First-principles data

omega-Ti by PBEsol => density 4.826 g/cm³, mean distance to the nearest neighbour 2.671 Å, lattice constant a 4.514 Å, lattice constant c 2.800 Å, shortest distance from Ti to another atom 2.606 Å [measured: a = 4.613, c = 2.825 Å (5.7 K, X-ray diffraction); Ti (hcp, P63/mmc): density 4.506 g/cm³ (298 K)]
marcasite FeTe<sub>2</sub> (Pnnm, No. 58), -2% uniaxial strain along [010] by PBE => lowest optical phonon at the zone centre (negative if imaginary) 111.7 cm⁻¹
Ta (Im-3m, No. 229), at 3 GPa by PBEsol => volume 17.4 Å³ per atom [measured: Ta (Im-3m) at ambient pressure: volume 18.01 Å³/atom (diffraction)]
rock-salt AgCl (Fm-3m, No. 225), +1.6% biaxial strain in the (111) plane by MACE-MPA-0 (machine-learned potential) => volume 22.4 Å³ per atom [measured: unstrained AgCl (Fm-3m): volume 21.33 Å³/atom (diffraction)]
Cd<sub>2</sub>ZnSe<sub>2</sub>Te (Immm, No. 71) by PET-OMat-S (machine-learned potential) (remark: without LO-TO splitting) => highest zone-center phonon frequency 133 cm⁻¹
Sr<sub>3</sub>NCl<sub>3</sub> (Pm-3m, No. 221) by PET-OMat-S+D3(BJ) (machine-learned potential) => shear modulus (Hill average) 30.43 GPa, Young's modulus (Hill average) 74.57 GPa, elastic constant C11 112.1 GPa, elastic constant C12 11.83 GPa, elastic constant C44 21.51 GPa, Poisson's ratio (Hill average) 0.225
Sn<sub>3</sub>PtSe<sub>8</sub> (C2/m, No. 12), -1% biaxial strain in the (001) plane by rev-vdW-DF2 => volume 24.6 Å³ per atom
Ge<sub>4</sub>SSe<sub>3</sub> (Pm, No. 6), +1% biaxial strain in the (001) plane by rev-vdW-DF2 => volume 23.3 Å³ per atom
WSe2, sheet, +0.5% biaxial strain in its plane by SevenNet-l3i5 (machine-learned potential) => lowest optical phonon at the zone centre (negative if imaginary) 127.8 cm⁻¹
rock-salt PbTe (Fm-3m), -0.5% biaxial strain in the (001) plane by PET-OMat-S (machine-learned potential) => volume 35.2 Å³ per atom [measured: unstrained PbTe (Fm-3m): volume 33.73 Å³/atom (diffraction)]
SnCd<sub>2</sub>SeTe<sub>2</sub> (P-3m1, No. 164) by LDA => formation energy -0.33 eV per atom
ZnSiSb<sub>2</sub> (P3m1, No. 156), +1.2% uniaxial strain along [0001] by LDA => density of states within about 0.2 eV of the Fermi level 0.283 states/eV per atom, energy relative to the unstrained cell 1.218 meV/atom, uniaxial stress, positive in tension 1.142 GPa